CsTaOBrCl3 in #1
functional: vdW-DF3-opt1
volume: 26 Å³ per atom

Cd4HgZnTe6 in P3m1
functional: Stillinger-Weber (force field)
volume: 33 Å³ per atom

Ti3TaSn2 in #164
functional: r2SCAN
volume: 18 Å³ per atom

TiZnGa in P-6m2
functional: optPBE-vdW
volume: 16 Å³ per atom

SrZnS2O8 in #164
functional: MACE-MPA-0 (machine-learned potential)
volume: 14 Å³ per atom

Mg3CdO4 in P-43m
functional: r2SCAN
volume: 13 Å³ per atom

KAuO2 in Cmcm
functional: PBEsol+D3(BJ)
remark: doubtful: it relaxed to a cell whose proportions differ from the given one's by over 8%
volume: 18 Å³ per atom
experiment: KAuO2 (Pmmm): volume 15.75 Å³/atom (diffraction)

ordered MoSe0.5Te1.5 in #6, uniaxially strained by -3% along [100]
functional: rVV10
volume: 26 Å³ per atom

tetragonal Cr2B
functional: HSE06
volume: 9 Å³ per atom
experiment: volume 9.67 Å³/atom (diffraction)

Nb4Rh4Sn3Sb in #215, (111) biaxial strain, ε = +0.5%
functional: PBEsol
volume: 19 Å³ per atom

LiLa2NbO6 in P21/c
functional: BEEF-vdW
volume: 13 Å³ per atom

zinc-blende BP in F-43m, +2% uniaxial strain along [110]
functional: WC
volume: 12 Å³ per atom
experiment: unstrained BP (F-43m): volume 11.68 Å³/atom (diffraction)